Computed values

crystal & space group & system & method & result & observed \\
\hline
Ca(BH4)2 & P42/m & - & r²SCAN+rVV10 & calculated least direct gap 5.79 eV & - \\
SnHf6Si2 & #174 & spin polarisation off & DFT (r2SCAN) & volume 19.9 Å³ per atom & - \\
hexagonal WO3 & #191 & - & DFT (PBE) & calculated band gap 0.66 eV & WO3 (hexagonal, P6/mmm): band gap 2.74 eV (nanostructure, UV-vis diffuse reflectance) \\
K2MnO3 & Cmcm & - & r²SCAN+U & density 3.00 g/cm³; energy above competing phases 81 meV/atom & K2MnO3 (phase not stated): density 3.071 g/cm³ (298 K) \\
NaPF6 & #148 & - & DFT (r2SCAN) & volume 12.6 Å³ per atom & NaPF6 (Fm-3m): volume 13.79 Å³/atom (diffraction) \\
Bi4Y3O8Br5 & #99 & - & r²SCAN+D4 & volume 18.9 Å³ per atom & - \\
ScHF4 & #12 & - & DFT (r2SCAN) & volume 15.2 Å³ per atom & - \\
Fe2MnSe4 & #121 & - & hybrid DFT (HSE06) & calculated band gap 1.24 eV & - \\
spinel Co2TiO4 & Fd-3m & - & r²SCAN+U & energy of formation -2.13 eV per atom & formation enthalpy -2.1428 eV/atom (298 K) \\
MnBr2 & #8 & - & r²SCAN+rVV10 & calculated least direct gap 2.87 eV & MnBr2 (P-3m1): band gap 4.4 eV (film, 1 layer, 1.7 K, scanning tunnelling spectroscopy) \\
PaCsSe3 & #221 & - & PBEsol, Reuss's bound at 300 K & Reuss bulk modulus at 300 K by PBEsol 56.3 GPa & - \\
AgZn2GaS4 & Pmn21 & - & HSEsol & net moment 0.00 μB per atom & - \\